First-principles data

* orthorhombic WGeSi (Pmc2₁, orthorhombic): PET-OMAD-S (machine-learned potential) formation energy -0.22 eV per atom
* trigonal W₃TaS₄Se₄ (P3m1, trigonal), -1.5% uniaxial strain along [1-100]: PBE+D3(BJ) lattice constant a 3.219 Å, lattice constant c 24.85 Å, density 8.681 g/cm³, mean distance to the nearest neighbour 2.464 Å, shortest distance from Ta to its first shell of neighbours 2.444 Å, longest distance from Ta to its first shell of neighbours 2.456 Å
* rhombohedral LiAgTa₂O₆ (lithium silver tantalum oxide) (R3, rhombohedral): PBE (remark: doubtful) hole mass (harmonic mean over directions) 1.852 m_e
* Nb2CuCo (P4/mmm): PBE volume 14.7 Å³ per atom
* triclinic AlGa₄AsPSb₃ (P1, triclinic), P1 order with 60% unlike pairs: PET-MAD-S 1.6+D3(BJ) (machine-learned potential) energy relative to the P1 order with 80% unlike pairs 1.151 meV/atom
* half-Heusler SnNiZr: MACE-MPA-0+D3(BJ) (machine-learned potential) volume 18.8 Å³ per atom [lab value: volume = 19.04 Å³/atom (diffraction)]
* L10 NiFe (P4/mmm): EAM (force field) lowest optical phonon at the zone centre (negative if imaginary) 376.8 cm⁻¹
* trigonal HgZnSe₂ (mercury zinc selenide) (P3m1, trigonal): PBE+D3 calculated smallest direct gap 0.176 eV
* trigonal Zn₆SeS₂Te₃ (P31m, trigonal), -1.6% biaxial strain in the (0001) plane: Stillinger-Weber (force field) lowest optical phonon at the zone centre (negative if imaginary) 80.70 cm⁻¹
* FeSb (P63/mmc), spins alternating (10-10) planes: LAK (remark: doubtful: it includes the strain energy of another functional's geometry) energy relative to the ferromagnetic start -172.4 meV per Fe atom
* 1T-PtTe₂: r2SCAN+D3(BJ) (remark: without LO-TO splitting) highest zone-center phonon frequency 171 cm⁻¹
* Mo3ReS8 (Imm2): vdW-DF formation energy -0.88 eV per atom
* monoclinic Sb₂Cr₄O₁₁ (C2/m, monoclinic): PBE+U lattice constant a 14.39 Å, lattice constant b 3.783 Å, lattice constant c 9.897 Å, β of the conventional cell 132.0 °
* monoclinic Al₄PAs₂Sb (Cm, monoclinic): PET-MAD-S 1.6+D3(BJ) (machine-learned potential) shear modulus (Hill average) 37.55 GPa, Young's modulus (Hill average) 94.85 GPa, Poisson's ratio (Hill average) 0.263, Vickers hardness (empirical estimate) 5.670 GPa, longitudinal speed of sound in a polycrystal 5.671 km/s, transverse speed of sound in a polycrystal 3.217 km/s
* B3PAsSb (P3m1): PET-OMAD-S (machine-learned potential) bulk modulus 130 GPa
* orthorhombic V₁₂AlSn₃ intermetallic (Pmmm, orthorhombic), +2.25% biaxial strain in the (100) plane: r²SCAN volume 15.0 Å³ per atom
* Sn2PbSi (P-4m2): LDA (remark: without LO-TO splitting) highest zone-center phonon frequency 320 cm⁻¹
* Ba3Si6N2O12 (P-3), +2% uniaxial strain along [1-100]: PBE (remark: doubtful) hole mass (harmonic mean over directions) 1.880 m_e
* cubic NbMn₂Al intermetallic (Fm3̄m, cubic), on the lattice of VMn2Al: PW91 net magnetic moment 0.48 μB per atom
* monoclinic SnSi₅N₈ (Pm, monoclinic): GFN1-xTB (tight binding) lowest optical phonon at the zone centre (negative if imaginary) 94.14 cm⁻¹
* TiSe2 (P-3m1), on the lattice of HfSe2: LDA (remark: doubtful) density of states within about 0.2 eV of the Fermi level 0.295 states/eV per atom
* rhombohedral Sn₂GeSi (R3m, rhombohedral), +2.4% biaxial strain in the (0001) plane: PBE lattice constant a 4.449 Å, lattice constant c 21.04 Å, density 4.669 g/cm³, mean distance to the nearest neighbour 2.666 Å, shortest distance from Sn to its first shell of neighbours 2.638 Å, longest distance from Sn to its first shell of neighbours 2.712 Å
* triclinic MnPrGeO₅ (P1̄, triclinic): PBE+U volume 12.9 Å³ per atom
* tetragonal Fe₂SSe (P4/nmm, tetragonal), +3% biaxial strain in the (001) plane: rev-vdW-DF2 (remark: doubtful) volume 17.4 Å³ per atom
* monoclinic C₇Si₅ (Cm, monoclinic): r²SCAN mean distance from the C site to its 4 nearest neighbours 1.772 Å
* monoclinic Al₄AsPSb₂ (Pm, monoclinic): PBE (remark: without LO-TO splitting) highest zone-center phonon frequency 393 cm⁻¹
* monoclinic CuInBr₄ (copper indium bromide) (C2/m, monoclinic): SCAN (remark: doubtful) hole mass (harmonic mean over directions) 2.182 m_e
* monoclinic Ge₂Si (C2/m, monoclinic), -0.5% biaxial strain in the (010) plane: PET-OMAD-S (machine-learned potential) energy relative to the unstrained cell 0.509 meV/atom, mean in-plane stress, positive in tension -0.758 GPa
* InGa3Se4 (P3m1): r2SCAN+D3(BJ) (remark: doubtful: it includes the strain energy of another functional's geometry) formation energy -0.65 eV per atom
* cubic VC (vanadium carbide) (Fm3̄m, cubic), on the lattice of TaC: PBEsol bulk modulus 109 GPa
* trigonal Ga₃In₃N₄As₂ (P3m1, trigonal), +0.75% uniaxial strain along [0001]: PBEsol volume 16.9 Å³ per atom
* bct Sn (I4/mmm, tetragonal): PBEsol density of states within about 0.2 eV of the Fermi level 0.514 states/eV per atom, mean Fermi velocity 15.49 10⁵ m/s, elastic constant C11 66.39 GPa, elastic constant C12 50.04 GPa, elastic constant C13 53.89 GPa, elastic constant C33 49.52 GPa